Computed values

Within r2SCAN+rVV10, tetragonal K2BaSnTe4 (#121) is found to have a theoretical Kane energy of the transition across the least direct gap of 0.00 eV.
Ti3SnC2 (P-3m1) was studied in PBEsol, where its phonon-limited resistivity at 300 K equals 16.4 μΩ cm.
Within an independent-particle absorption spectrum (r2SCAN+rVV10, shifted to HSE06's gap), rhombohedral RbGeBr3 (#160) is found to have a limiting solar efficiency of a film 100 nm thick of 20.5 %, a birefringence at 589 nm of 0.032, a refractive index at 589 nm of 2.64 and a theoretical height of the onset of absorption above the band gap of 0.11 eV.
cubic TlMgCl3 (#221) was studied in r2SCAN+rVV10, where its density equals 4.61 g/cm³, its energy above competing phases equals 13 meV/atom and its cohesive energy equals 3.46 eV/atom.
Within r2SCAN, hexagonal ErScO3 (#185) is found to have a shear modulus of 79 GPa and a Young's modulus of 204 GPa.
tetragonal LiTlTe2 (#122) was studied in derived from perturbation theory for the dielectric response (r2SCAN), where its largest principal refractive index equals 3.03 and its mean Born charge of Tl equals 3.16 e.
monoclinic ordered CuGaSe1.5S0.5 (#5) was studied in HSE06, where its theoretical band gap equals 1.55 eV. In the lab, CuGaSe1.5S0.5 (alloy, I-42d) shows a band gap of 1.87 eV (experimental value quoted from Samanta).
Within r2SCAN, trigonal RuIr3B (#156) is found to have a net moment of 0.00 μB/atom.
Within the Wannier-Mott model (on r2SCAN's masses and permittivity), cubic Na3PS4 is found to have a radius of the exciton by the Wannier-Mott model of 5.8 Å and a binding energy of the exciton by the Wannier-Mott model of 0.310 eV.
Within the Bethe-Salpeter equation (on r2SCAN's bands), cubic NaSrGaH6 (#216) is found to have a binding energy of the lowest singlet exciton by the Bethe-Salpeter equation of 0.868 eV, a height of the first bright exciton above the lowest singlet of 666 meV, a separation of the lowest singlet from the first that isn't dark of 532 meV, a total oscillator strength of the first bright exciton of 1.35 per nm³, a best-polarised oscillator strength of the first bright exciton of 1.3 per nm³ and a height of the lowest singlet exciton above the lowest triplet of 314.7 meV.
orthorhombic Cs2Sn2O3 (#59) was studied in r2SCAN+rVV10, where its hole mass in the heaviest direction equals 0.40 mₑ, its holes' distance to the next band at their edge equals 0.75 eV, its electrons' least distance to the next band, among the states near their edge equals 0.00 eV, its holes' least distance to the next band, among the states near their edge equals 0.64 eV, its distance from the electrons' edge to the other spin's equals 0.00 eV and its distance from the holes' edge to the other spin's equals 0.00 eV.
monoclinic Ga(NH2)F2 (#12) was studied in HSE06+D3, where its theoretical band gap equals 6.54 eV.
tetragonal Mg2In (#141) was studied in r2SCAN, where its width of the hyperbolic range of photon energy equals 0.00 eV, its chroma C* equals 1, its lightness L* equals 94, its redness a* equals 0.00, its yellowness b* equals 0.00 and its least plasma energy over polarisations equals 5.58 eV.
Within PET-MAD, anharmonic (SCPH), static frequency at 300 K, on a structure that the potential relaxed and DFT didn't, HfW3O8 (P3m1) (temperature: 300) is found to have a static frequency of the lowest optical mode at Γ at 300 K by SCPH in a learned potential of 123 cm⁻¹.
Within r2SCAN, orthorhombic SrTe2Br (#63) is found to have a density of 5.39 g/cm³, an energy above competing phases of 54 meV/atom, a cohesive energy of 3.28 eV/atom and a states at Fermi level of 0.17 per eV per atom.
monoclinic ScSbO4 (#13) was studied in r2SCAN, where its net moment equals 0.00 μB/atom.
Cs3TlBr4 (Pmm2) was studied in r2SCAN+rVV10, where its energy of formation equals -1.77 eV/atom.
Within r2SCAN, V-phase Nb4Ni4Si7 is found to have a bulk modulus of 211 GPa.
orthorhombic LiMgCdIn (#31) was studied in r2SCAN, where its net moment equals 0.00 μB/atom.
Within r2SCAN+rVV10 with independent particles and HSE06's gap, at long wavelengths, ZnIn2S4 (P3m1) is found to have a long-wave birefringence by independent particles of 0.177 and a long-wave refractive index by independent particles of 2.59. When ZnIn2S4 (R3m) is measured, the refractive index is 2.5 (single crystal, at 480 nm, interference fringes at 10 micrometre wavelength).
Within PBEsol, for the best-conducting or the mean polarisation, orthorhombic YFe2SiC (#63) (wavelength: 633, thickness: 10) is found to have an energy of the lowest plasmon for the best-conducting or the mean polarisation of 18.18 eV.
Within HSE06, tetragonal ZnAlBO4 (#82) is found to have a theoretical band gap of 6.01 eV.
Within PBE, hexagonal Pt3Tl2Pb (#191) is found to have a volume of 23.0 Å³/atom.
Within r2SCAN+rVV10, monoclinic TaO2(OH) (#9) is found to have a net moment of 0.00 μB/atom.